DFT results

Calculations on tetragonal Ba3In2O6 [I4/mmm, tetragonal] with G0W0 with spin-orbit coupling yield a calculated band gap of 2.49 eV. Experiment gives it a band gap of 2.8 eV (tetragonal, powder). Calculations on orthorhombic Cu2S4SiZn with an optimally tuned hybrid with spin-orbit coupling yield a calculated band gap of 2.95 eV. In experiments on it, the band gap is 3.25 eV (orthorhombic, wurtzite-derived). Calculations on tetragonal O5Sr3Ti [I4/mcm, tetragonal] with HSE06 yield a calculated band gap of 4.56 eV. With HSE06, we obtain for monoclinic MoN48W7Zr24 [Cm, monoclinic] a calculated band gap of 2.58 eV. Calculations on tetragonal Mn2P2Sr [I4/mmm, tetragonal] with HSE06 yield a calculated band gap of 1.08 eV. Calculations on B [Pnnm] with HSE06 yield a calculated band gap of 2.20 eV. In the lab, it shows a band gap of 2.1 eV (γ (orthorhombic)). With r2SCAN+rVV10, we obtain for tetragonal InScZr2 [I4/mmm, tetragonal] a calculated band gap of 0.00 eV. Calculations on orthorhombic Al4Mn3 [Immm, orthorhombic] with r²SCAN yield a calculated band gap of 0.00 eV. Calculations on triclinic CuO28Ti4V7 [P1, triclinic] with HSE06 yield a calculated band gap of 1.95 eV. With HSE06, we obtain for monoclinic Ca5N6Ti2 [C2/c, monoclinic] a calculated band gap of 2.80 eV. Calculations on monoclinic BiSe3Y6 [P21/m, monoclinic] with HSE06 yield a calculated band gap of 0.00 eV. With r²SCAN, we obtain for Pt3Cd [Pm-3m] a calculated band gap of 0.00 eV. Calculations on orthorhombic CrErO3 with HSE06 (remark: 4f levels left out) yield a calculated band gap of 4.44 eV. When it is measured, the band gap is 3.28 eV (powder, UV-Vis diffuse reflectance). Calculations on orthorhombic GaHoO3 [Pnma, orthorhombic] with HSE06 (remark: 4f levels left out) yield a calculated band gap of 5.81 eV. Calculations on tetragonal Al2SnTi5 [I4/mmm, tetragonal] with PBEsol yield a calculated band gap of 0.00 eV. With HSE06, we obtain for monoclinic Al31Bi16Sb16Zr [C2, monoclinic] a calculated band gap of 0.79 eV.